Computed values

At the HSE06 level, the W-Au compound W$_5$Au in Cmmm, orthorhombic (remark: without LO-TO splitting) shows a maximum zone-center phonon frequency (no LO-TO splitting) of 210 cm⁻¹.
At the r2SCAN level, LaCuBN in P4/nmm, tetragonal (remark: without LO-TO splitting) shows a maximum zone-center phonon frequency (no LO-TO splitting) of 1050 cm⁻¹.
At the SevenNet-0 (machine-learned potential) level, La$_2$Ga$_2$O$_2$Se$_3$S in Pmc2$_1$, orthorhombic (remark: without LO-TO splitting) shows a maximum zone-center phonon frequency (no LO-TO splitting) of 554 cm⁻¹.
According to PBEsol, HgTe in F-43m (+1% uniaxial strain along [111]) (remark: without LO-TO splitting) has a maximum zone-center phonon frequency (no LO-TO splitting) of 108 cm⁻¹. Measurements on HgTe (zinc blende, F-43m) find a highest zone-centre phonon of 116 cm⁻¹ (film, 1.5 K, resonant Raman scattering).
At the PBEsol level, rubidium nitride (RbN$_3$) in R$\bar{3}$m, rhombohedral (remark: without LO-TO splitting) shows a maximum zone-center phonon frequency (no LO-TO splitting) of 2151 cm⁻¹. Measurements on RbN3 (I4/mcm) find a highest zone-centre phonon of 2008 cm⁻¹ (infrared).
At the PBEsol level, Ni2AuGa in Fm-3m (remark: without LO-TO splitting) shows a maximum zone-center phonon frequency (no LO-TO splitting) of 216 cm⁻¹.
At the PBEsol level, Ti5Ru in Cmmm (remark: without LO-TO splitting) shows a maximum zone-center phonon frequency (no LO-TO splitting) of 270 cm⁻¹.
At the r2SCAN level, the Ba-Ca-Au-Ag compound BaCaAu$_2$Ag$_2$ in P$\bar{3}$m1, trigonal (remark: without LO-TO splitting) shows a maximum zone-center phonon frequency (no LO-TO splitting) of 177 cm⁻¹.
At the r2SCAN level, MgBe$_4$S$_2$Se$_3$ in Imm2, orthorhombic (on the lattice of CdBe4S2Se3) (remark: without LO-TO splitting) shows a maximum zone-center phonon frequency (no LO-TO splitting) of 595 cm⁻¹.
At the HSE06+D3(BJ) level, Hf$_2$SnSSe$_5$ in P3m1, trigonal (+0.8% uniaxial strain along [11-20]) (remark: without LO-TO splitting) shows a maximum zone-center phonon frequency (no LO-TO splitting) of 312 cm⁻¹.
At the LDA level, scandium indium sulfide (ScInS$_2$) in P6$_3$/mmc, hexagonal (remark: without LO-TO splitting) shows a maximum zone-center phonon frequency (no LO-TO splitting) of 372 cm⁻¹.
According to MEAM (force field), the Nb-Fe compound Nb$_5$Fe in P4/mmm, tetragonal (+1.6% biaxial strain in the (001) plane) (remark: without LO-TO splitting) has a maximum zone-center phonon frequency (no LO-TO splitting) of 210 cm⁻¹.
At the PBEsol level, the Ta-W-Ti compound Ta$_2$W$_4$Ti in R$\bar{3}$m, rhombohedral (remark: without LO-TO splitting) shows a maximum zone-center phonon frequency (no LO-TO splitting) of 276 cm⁻¹.
According to PET-MAD-S 1.6 (machine-learned potential), CaCd2Zn2Te5 in R3m (-0.75% uniaxial strain along [0001]) (remark: without LO-TO splitting) has a maximum zone-center phonon frequency (no LO-TO splitting) of 232 cm⁻¹.
According to PBEsol, Au2HgGeTe4 in I-42m (remark: without LO-TO splitting) has a maximum zone-center phonon frequency (no LO-TO splitting) of 202 cm⁻¹.
According to r2SCAN, the Ba-Sr-Pd compound Ba$_2$Sr$_3$Pd in Immm, orthorhombic (-2.4% biaxial strain in the (001) plane, other dimensions held) (remark: without LO-TO splitting) has a maximum zone-center phonon frequency (no LO-TO splitting) of 153 cm⁻¹.